HSE06 predicts that SrMgS2 (space group P4/mmm) has a mean atomic volume of 23.1 Å³ per atom.
vdW-DF-C09 gives In2Ga2NAs3 (space group Cm) a mean atomic volume of 22.4 Å³ per atom.
In the lab, Ti3Pt (Pm-3n) shows a volume of 15.91 Å³/atom (diffraction). SCAN+rVV10 predicts that A15 Ti3Pt has a mean atomic volume of 15.5 Å³ per atom.
vdW-DF-cx gives TiHf3SSe7 (space group P3m1) a mean atomic volume of 23.5 Å³ per atom.
MS0 gives Sc2NiAl (space group P4/mmm) a mean atomic volume of 17.5 Å³ per atom.
Experimentally, NbRhSn (F-43m) has a volume of 19.21 Å³/atom (diffraction). r2SCAN gives NbRhSn (space group F-43m) a mean atomic volume of 19.5 Å³ per atom.
MACE-MPA-0 (machine-learned potential) predicts that Al7N2P4As (space group R3m) has a mean atomic volume of 18.0 Å³ per atom.
PBEsol gives Pb2Ti3O8 (space group C2/m) (biaxially strained by +0.5% in the (010) plane) a mean atomic volume of 13.6 Å³ per atom.
PBEsol gives Ca2PbS3 (space group P-3m1) a mean atomic volume of 23.6 Å³ per atom.
BEEF-vdW gives NbTaSi2C4 (space group P3m1) (-0.8% [11-20] uniaxial strain) a mean atomic volume of 12.4 Å³ per atom.
HSE06 predicts that Hg4SeTe3 (space group Pmm2) has a mean atomic volume of 33.9 Å³ per atom.
r2SCAN+D3(BJ) gives AlSeCl (space group P-1) a mean atomic volume of 26.1 Å³ per atom.
CHGNet 0.3.0 (machine-learned potential) predicts that Ca2Co3Au (space group R-3m) (biaxially strained by -2% in the (10-10) plane) has a mean atomic volume of 16.8 Å³ per atom.
PBEsol predicts that In2AlNAs2 (space group P3m1) has a mean atomic volume of 21.6 Å³ per atom.
r2SCAN gives Sr2Au2AsPO8 (space group Amm2) a mean atomic volume of 14.8 Å³ per atom.
SG4 gives AgAl7 (space group Cmmm) a mean atomic volume of 16.3 Å³ per atom.
optB88-vdW predicts that ZrHf3C4 (space group Cmmm) has a mean atomic volume of 12.7 Å³ per atom.
r2SCAN+D3(BJ)+SOC predicts that ZrTi2AgN (space group P4/mmm) has a mean atomic volume of 15.1 Å³ per atom.
Experimentally, LuSF (R-3m) has a volume of 18.72 Å³/atom (diffraction). r2SCAN gives LuSF (space group Cmcm) a mean atomic volume of 16.0 Å³ per atom.
LDA gives Mg2CdZnS4 (space group Amm2) a mean atomic volume of 21.6 Å³ per atom.
r2SCAN predicts that Zr2CoSi2 (space group C2/m) has a mean atomic volume of 15.9 Å³ per atom.
Measurements on unstrained KAlSiO4 (P63) find a volume of 14.32 Å³/atom (diffraction). r2SCAN+D4 predicts that KAlSiO4 (space group I-4) (biaxially strained by +3.6% in the (110) plane) has a mean atomic volume of 15.9 Å³ per atom.
SevenNet-0 (machine-learned potential) predicts that HfTiN2S (space group I4mm) has a mean atomic volume of 18.6 Å³ per atom.
PET-OMAD-S (machine-learned potential) predicts that ZrTiGe2Si2 (space group C2/m) has a mean atomic volume of 16.0 Å³ per atom.